Calculated properties

Within r²SCAN with independent particles and r²SCAN's gap, at long wavelengths, BaGaSnH (P3m1) is found to have a Δn(ω→0) in the IPA of 0.955 and a n(0) (IPA) of 3.96. NaSnTeI (P4/nmm) was studied in r²SCAN+rVV10 with independent particles and G0W0's gap, at long wavelengths, where its Δn(ω→0) in the IPA equals 1.544 and its n(0) (IPA) equals 4.24. SrCaSi (#62) was studied in r²SCAN with independent particles and r²SCAN's gap, at long wavelengths, where its Δn(ω→0) in the IPA equals 0.031 and its n(0) (IPA) equals 3.61. LiAlGe2As4 (#82) was studied in r²SCAN+rVV10 with independent particles and HSE06's gap, at long wavelengths, where its Δn(ω→0) in the IPA equals 0.051 and its n(0) (IPA) equals 3.23. Within r²SCAN+rVV10 with independent particles and HSE06's gap, at long wavelengths, Sr3YSbTe3 (P4/mmm) is found to have a Δn(ω→0) in the IPA of 0.315 and a n(0) (IPA) of 2.87. Within r²SCAN+rVV10 with independent particles and HSE06's gap, at long wavelengths, Ba4Sb2ICl (#166) is found to have a Δn(ω→0) in the IPA of 0.002 and a n(0) (IPA) of 2.51. Within r²SCAN with independent particles and r²SCAN's gap, at long wavelengths, CdP2 (#33) is found to have a Δn(ω→0) in the IPA of 0.089 and a n(0) (IPA) of 3.03. In experiments on CdP2 (P43212), the refractive index is 3.422 (single crystal, at 632.8 nm, in the basal plane, 293 K). Within r²SCAN+rVV10 with independent particles and HSE06's gap, at long wavelengths, Ca2HfTiN4 (#25) is found to have a Δn(ω→0) in the IPA of 0.105 and a n(0) (IPA) of 2.51. Within r²SCAN+rVV10 with independent particles and HSE06's gap, at long wavelengths, ZnP5S3 (#2) is found to have a Δn(ω→0) in the IPA of 0.609 and a n(0) (IPA) of 2.75. Within r²SCAN+rVV10 with independent particles and HSE06's gap, at long wavelengths, LiScCl4 (#10) is found to have a Δn(ω→0) in the IPA of 0.088 and a n(0) (IPA) of 1.81. KGa3 (#119) was studied in r²SCAN with independent particles and r²SCAN's gap, at long wavelengths, where its Δn(ω→0) in the IPA equals 0.679 and its n(0) (IPA) equals 5.20. Within r²SCAN+rVV10 with independent particles and HSE06's gap, at long wavelengths, defect chalcopyrite HgAl2Se4 is found to have a Δn(ω→0) in the IPA of 0.056 and a n(0) (IPA) of 2.52. BrF3 (Cmc21) was studied in r²SCAN with independent particles and HSE06's gap, at long wavelengths, where its Δn(ω→0) in the IPA equals 0.490 and its n(0) (IPA) equals 1.71. Na5As2H (R3m) was studied in r²SCAN with independent particles and r²SCAN's gap, at long wavelengths, where its Δn(ω→0) in the IPA equals 0.125 and its n(0) (IPA) equals 2.55. Within r²SCAN+rVV10 with independent particles and HSE06's gap, at long wavelengths, Cs3Sn2Br9 (#186) is found to have a Δn(ω→0) in the IPA of 0.118 and a n(0) (IPA) of 2.01. Ba3HfS5 (P4/mmm) was studied in r²SCAN+rVV10 with independent particles and HSE06's gap, at long wavelengths, where its Δn(ω→0) in the IPA equals 0.049 and its n(0) (IPA) equals 2.38. Within r²SCAN+rVV10 with independent particles and HSE06's gap, at long wavelengths, Be4SbI5 (#25) is found to have a Δn(ω→0) in the IPA of 0.024 and a n(0) (IPA) of 2.29. Within r²SCAN with independent particles and r²SCAN's gap, at long wavelengths, CdZnGe2As4 (#82) is found to have a Δn(ω→0) in the IPA of 0.102 and a n(0) (IPA) of 3.87. Within r²SCAN+rVV10 with independent particles and HSE06's gap, at long wavelengths, InI (#63) is found to have a Δn(ω→0) in the IPA of 0.239 and a n(0) (IPA) of 2.99. NbS2Cl2 (#12) was studied in r²SCAN+rVV10 with independent particles and HSE06's gap, at long wavelengths, where its Δn(ω→0) in the IPA equals 0.226 and its n(0) (IPA) equals 2.43. Ba2ZrSnO6 (#225) was studied in r²SCAN with independent particles and G0W0's gap, at long wavelengths, where its Δn(ω→0) in the IPA equals 0.000 and its n(0) (IPA) equals 1.95. Within r²SCAN+rVV10 with independent particles and HSE06's gap, at long wavelengths, TcOF5 (#33) is found to have a Δn(ω→0) in the IPA of 0.087 and a n(0) (IPA) of 1.97. Within r²SCAN with independent particles and HSE06's gap, at long wavelengths, SnF2 (#136) is found to have a Δn(ω→0) in the IPA of 0.010 and a n(0) (IPA) of 1.88. Within r²SCAN+rVV10 with independent particles and HSE06's gap, at long wavelengths, Y4CdCl12 (#12) is found to have a Δn(ω→0) in the IPA of 0.217 and a n(0) (IPA) of 2.09.